{"compound": "zinc-blende Si0.5Ge0.5", "system": "at 6 GPa", "method": "DFT (r2SCAN)", "remark": "without LO-TO splitting", "highest-frequency Γ mode without LO–TO splitting [1/cm]": 441, "experiment": "Si0.5Ge0.5 (diamond-type random alloy, Fd-3m): highest zone-centre phonon = 490 cm⁻¹ (film, 300 K, Raman scattering)"}
{"compound": "HgMg4S5", "space_group": "I-4m2", "method": "DFT (r2SCAN)", "lowest zone-center optical phonon frequency (negative if imaginary) [1/cm]": 32.60, "one-third of the trace of the high-frequency dielectric tensor": 4.423, "n∞ (orientational average)": 2.103, "birefringence n∥ − n⊥ relative to the optic axis": -0.051}
{"compound": "CsScC2S6", "space_group": "No. 148", "method": "DFT (r2SCAN)", "average electron effective mass [m₀]": 0.75}
{"compound": "InBN2", "space_group": "No. 115", "system": "+1.5% uniaxial strain along [001]", "method": "WC", "computed Eg (direct) [eV]": 0.662}
{"compound": "Na2BaSrSb2", "space_group": "No. 115", "method": "r²SCAN+D3(BJ)", "volume per atom [Å³ per atom]": 38.4}
{"compound": "AgAu3Br3I", "space_group": "No. 8", "method": "DFT (PBEsol)", "formation energy per atom [eV per atom]": -0.14}
{"compound": "W2TiMoTe8", "space_group": "No. 187", "system": "+1.5% uniaxial strain along [11-20]", "method": "rVV10", "computed band gap [eV]": 0.00}
{"compound": "K2CdO2", "space_group": "No. 139", "method": "DFT (r2SCAN)", "average electron effective mass [m₀]": 0.74}
{"compound": "BaLaPd2Ga2", "space_group": "P-3m1", "method": "DFT (r2SCAN)", "mean density of states in a window of roughly ±0.2 eV centred on EF [states/eV per atom]": 0.765, "free-carrier plasma energy averaged over all directions [eV]": 4.184, "unscreened plasma energy in the basal plane [eV]": 4.584, "mean ρ0 × λ over crystal directions [10⁻¹⁶ Ω m²]": 15.82, "(ρλ)_ab [10⁻¹⁶ Ω m²]": 14.17, "ρ × λ parallel to the c axis [10⁻¹⁶ Ω m²]": 20.64}
{"compound": "Hf3Pd", "space_group": "No. 123", "method": "DFT (PBEsol)", "volume per atom [Å³ per atom]": 19.4}
{"compound": "VMo2W3", "space_group": "No. 123", "system": "on the lattice of VNb2W3", "method": "MACE-MPA-0 (machine-learned potential)", "lowest zone-center optical phonon frequency (negative if imaginary) [1/cm]": 77.40}
{"compound": "SrHfP2O8", "space_group": "No. 164", "method": "r²SCAN+D3(BJ)", "hole effective mass mh* harmonically averaged over directions [m₀]": 2.138}